First-principles data

Compound & Space group & System & Theory & Remark & Atomic volume [Å³/atom] & lab value \\
\hline
chalcopyrite CdGeAs2 & I-42d & -3.6% biaxial strain in the (100) plane & PET-OMat-S (machine-learned potential) & - & 25.4 & - \\
SbInF₆ & R-3, No. 148 & -0.75% biaxial strain in the (0001) plane & HSE06 & doubtful: it relaxed to a cell whose proportions differ from the given one's by over 8% & 18.5 & - \\
Nb₂W₂CN₂ & C2, No. 5 & C2 order & PBEsol & - & 11.4 & - \\
WTeO₆ & P6/mmm, No. 191 & -1.2% biaxial strain in the (11-20) plane & PET-OMat-S (machine-learned potential) & - & 15.0 & - \\
Au2InSn & R3m & - & MACE-MPA-0 (machine-learned potential) & - & 24.0 & - \\
YCr2AlO6 & R3 & R3 order with 100% unlike pairs & r2SCAN & - & 10.4 & - \\
PdPt₅ & C2/m, No. 12 & - & EAM (force field) & - & 15.0 & - \\
Cu₃BiO₆ & Cmmm, No. 65 & - & PBEsol & - & 11.1 & - \\
Pb₂SnHg₂Se₅ & I4mm, No. 107 & - & r2SCAN & - & 26.8 & - \\
Ta₇Ag₆ & R-3m, No. 166 & - & PBEsol & - & 17.2 & - \\
Ta₂RhAuCo₂Cd₂ & P-4m2, No. 115 & +3% biaxial strain in the (110) plane & PBEsol & - & 15.8 & - \\
LaYFe₂CSi₂ & Cm, No. 8 & -1.2% uniaxial strain along [010] & PBEsol & - & 15.9 & - \\
La₂PdAs₂ & P6₃/mmc, No. 194 & at 1.5 GPa & WC & - & 24.3 & - \\
CdPO₂F & P2₁/m, No. 11 & - & SevenNet-0+D3(BJ) (machine-learned potential) & doubtful: it relaxed to a cell whose proportions differ from the given one's by over 8% & 14.7 & - \\
NbWRuNi₅ & Pmm2, No. 25 & - & MACE-MPA-0 (machine-learned potential) & - & 12.7 & - \\
Al2PAs & P-3m1 & - & r2SCAN & - & 17.0 & - \\
FeCo₅Al₄ & P4/mmm, No. 123 & - & mBEEF & - & 11.3 & - \\
Ba₂TlP₂ & Cmc2₁, No. 36 & - & PET-OMat-S (machine-learned potential) & - & 33.6 & - \\
Li₅HCl₄ & I4/mmm, No. 139 & - & r2SCAN & - & 15.4 & - \\
HfRuSi & Pnma, No. 62 & - & PET-OMat-S (machine-learned potential) & - & 15.9 & - \\
Sc4IrCo3 & P4/mmm & - & SevenNet-l3i5 (machine-learned potential) & - & 15.7 & - \\
ZnPb₃S₃Se & R3m, No. 160 & - & r2SCAN & - & 24.4 & - \\
NiMgAs & F-43m, No. 216 & - & mBEEF & - & 15.5 & - \\
LaOsAl₄ & Pmma, No. 51 & +2.4% biaxial strain in the (010) plane & MACE-MPA-0 (machine-learned potential) & - & 19.7 & - \\
Y2ScAlN4 & I-4m2 & - & PET-MAD-S 1.6 (machine-learned potential) & - & 12.5 & - \\
Mg2Hf2Sc & I4/mmm & - & r2SCAN & - & 22.2 & - \\
Rh₃Co & P6₃/mmc, No. 194 & - & PBEsol & - & 12.9 & - \\
Li₇Cu & C2/m, No. 12 & - & r2SCAN & - & 18.2 & - \\
Fe₂Co₅Ni₂Si & P4/mmm, No. 123 & - & LDA & - & 9.8 & - \\
AgFeRh₄Al₂ & P4/mmm, No. 123 & - & r2SCAN+rVV10 & - & 13.7 & - \\
Al₄ZrTi₂O₁₂ & R-3, No. 148 & - & PBEsol & - & 9.8 & - \\
CaTiF₅ & Immm, No. 71 & - & PBEsol & not the ground state; doubtful: it relaxed to a cell whose proportions differ from the given one's by over 8% & 15.2 & CaTiF5 (C2/c): volume = 14.94 Å³/atom (293 K, diffraction) \\